Calculated properties

Q: What does DFT (r2SCAN) give for TiNbVO6 (P2_1)?
A: The mean atomic volume is 10.8 A^3/atom.

Q: What does DFT (r2SCAN) give for the (10-11) surface of SrCaGa4 (P6/mmm)?
A: The surface energy is 0.98 J/m^2.

Task: estimate the HSE06, on the structure from r2SCAN result for SiC3 (C2/m).
Answer: electronic contribution to the relative permittivity at the HSE06 level 4.24

Task: estimate the Boltzmann equation in r2SCAN+U, with Zn's mass set to 24.3 result for Zn2Mo3O8 (P63mc) (temperature: 300, mass of: Zn, mass: 24.3).
Answer: relative coherence contribution to the lattice thermal conductivity at 300 K (BTE, r2SCAN+U, mass of one element modified) 3.00 %, τ_4ph⁻¹/τ_tot⁻¹ of heat-carrying modes (300 K, BTE, r²SCAN+U, modified mass for one element) 3.0 %, phonon mean free path at 50% cumulative lattice thermal conductivity at 300 K (BTE, r2SCAN+U, one element's mass changed) 59.1 nm, a-axis phonon thermal conductivity κph at T = 300 K (Boltzmann transport, r2SCAN with Hubbard U, one element's mass artificially changed) 14.53 W/m-K, lattice thermal conductivity along the b axis at 300 K (BTE, r2SCAN+U) with the atomic mass of one element modified 14.53 W/m-K and c-axis lattice thermal conductivity at 300 K from the Boltzmann transport equation in r2SCAN+U with the atomic mass of one element modified 7.54 W/m-K

Q: What does DD-RSH-CAM with spin-orbit coupling give for ordered Na1.5Li1.5As (Cmce)?
A: The calculated band gap Eg is 1.66 eV.

Q: What does DFT (r2SCAN) give for LiBa2InTe3 (P3m1)?
A: The electronic dielectric permittivity εel (r2SCAN meta-GGA) is 6.17.

Q: What does r2SCAN+rVV10 give for HgAl2SiAs4 (P-42m)?
A: The magnetic moment per atom is 0.00 μB per atom.

Q: What does r2SCAN with the coupling to phonons give for ScBeB2 (P-3m1) (spin-orbit: if heavy)?
A: The r2SCAN electronic specific heat coefficient γ, including any spin-orbit correction is 4.56 mJ/(mol K²).

Task: estimate the DFT (r2SCAN) result for the (111) surface plane of purple plague (AuAl2).
Answer: surface energy 1.21 J/m^2

Task: estimate the r2SCAN+rVV10 result for SrThAsN(100) surface (F-43m).
Answer: valence band maximum below the vacuum level 3.21 eV

Task: estimate the DFT (r2SCAN) result for AuSbS2 (P2_1/c).
Answer: mass density 5.56 g cm⁻³, energy above the lowest-energy combination of other phases 31 meV/atom and cohesive energy of the solid 3.17 eV per atom

Task: estimate the DFT (LDA) result for Co3Se4 (C2/m).
Answer: mean atomic volume 14.9 A^3/atom
When Co3Se4 (C2/m) is measured, the volume is 16.40 Å³/atom (diffraction).